{"formula": "FeLi₃Se₂I₂", "sg": "P4̄m2, no. 115", "xc": "r²SCAN+rVV10", "atomic volume [Å³/atom]": 26.4}
{"formula": "Al₂HgTe₄", "sg": "I4̄2m, no. 121", "xc": "rev-vdW-DF2", "atomic volume [Å³/atom]": 32.2}
{"formula": "CoLi₈O₆", "sg": "P6₃cm, no. 185", "xc": "DFT (r2SCAN)", "atomic volume [Å³/atom]": 9.3}
{"formula": "Bi₂Sn", "sg": "R3̄m, no. 166", "xc": "DFT (r2SCAN)", "atomic volume [Å³/atom]": 38.0}
{"formula": "ordered Sr₀.₅Ca₀.₅", "sg": "P3̄m1, no. 164", "xc": "r²SCAN+rVV10", "atomic volume [Å³/atom]": 49.0}
{"formula": "PdLiP", "sg": "P3̄m1, no. 164", "xc": "DFT (r2SCAN)", "atomic volume [Å³/atom]": 13.8}
{"formula": "Pt₂PdMn₂", "sg": "I4mm, no. 107", "xc": "DFT-PBE", "atomic volume [Å³/atom]": 14.8}
{"formula": "Pd₂Ir₁₃Zr₂Hf₃", "sg": "P4/mmm, no. 123", "xc": "DFT (r2SCAN)", "atomic volume [Å³/atom]": 15.4}
{"formula": "Ta₂Sr₂Ba₄O₁₁", "sg": "Amm2, no. 38", "xc": "hybrid DFT (HSE06)", "atomic volume [Å³/atom]": 17.4}
{"formula": "antiperovskite La3InN", "sg": "Pm-3m", "expt.": "volume 26.96 Å³/atom (diffraction)", "xc": "DFT-PBE", "atomic volume [Å³/atom]": 27.2}
{"formula": "Ag3Cu3Mn2O10", "sg": "P-1", "xc": "r²SCAN+U", "atomic volume [Å³/atom]": 12.5}
{"formula": "CrK₂S₂", "sg": "Immm, no. 71", "xc": "DFT-PBE", "atomic volume [Å³/atom]": 25.6}